Compound; Symmetry; Case; Functional; Result; experiment
SnZnN2; R3m; (0001) biaxial strain, ε = +1%; r²SCAN; "lattice constant a 3.425 Å; c-axis lattice parameter 16.32 Å; density 6.371 g/cm3; average nearest-neighbour interatomic distance 2.048 Å; minimum first-shell distance around Zn 2.048 Å; maximum distance from Zn to its first-shell neighbors 2.105 Å"; -
Co7Cu; P4/mmm; -; PBE; "lattice constant a 2.492 Å; c-axis lattice parameter 14.19 Å; density 8.974 g/cm3; average nearest-neighbour interatomic distance 2.472 Å; minimum first-shell distance around Co 2.457 Å; maximum distance from Co to its first-shell neighbors 2.567 Å"; -
LaHg2; P6/mmm; -; r²SCAN; "lattice constant a 5.016 Å; c-axis lattice parameter 3.674 Å; density 11.20 g/cm3; average nearest-neighbour interatomic distance 3.074 Å; minimum first-shell distance around La 3.430 Å; maximum distance from La to its first-shell neighbors 3.674 Å"; a = 4.956, c = 3.637 Å (C32)
SnNiHo; Pnma; -; PBE; "lattice constant a 7.096 Å; unit-cell edge length b 4.447 Å; c-axis lattice parameter 7.664 Å"; a = 7.063, b = 4.438, c = 7.64 Å (X-ray powder diffraction, on the paper's own axes)
Pb2LuAsO6; P4/mmm; -; r²SCAN; "lattice constant a 4.158 Å; c-axis lattice parameter 7.814 Å; density 9.344 g/cm3; average nearest-neighbour interatomic distance 2.117 Å"; -
tetragonal Al3Zr; -; -; PBEsol; "lattice constant a 3.985 Å; c-axis lattice parameter 17.18 Å; density 4.192 g/cm3; average nearest-neighbour interatomic distance 2.819 Å; minimum first-shell distance around Al 2.818 Å; maximum distance from Al to its first-shell neighbors 3.009 Å"; a = 4.014, c = 17.315 Å (powder X-ray diffraction), density 4.1 g/cm³ (tetragonal)
Mg3Se2Te; P3m1; (0001) biaxial strain, ε = +1.5%; PBEsol; "lattice constant a 4.396 Å; c-axis lattice parameter 20.63 Å; density 3.449 g/cm3; average nearest-neighbour interatomic distance 2.611 Å; minimum first-shell distance around Mg 2.575 Å; maximum distance from Mg to its first-shell neighbors 2.804 Å"; -
ordered In0.5Ga0.5S0.5Se0.5; P-6m2; (0001) biaxial strain, ε = +0.75%; PBE+D3(BJ); "lattice constant a 3.837 Å; c-axis lattice parameter 16.02 Å; density 4.806 g/cm3; average nearest-neighbour interatomic distance 2.516 Å; minimum first-shell distance around In 2.616 Å; maximum distance from In to its first-shell neighbors 2.780 Å"; -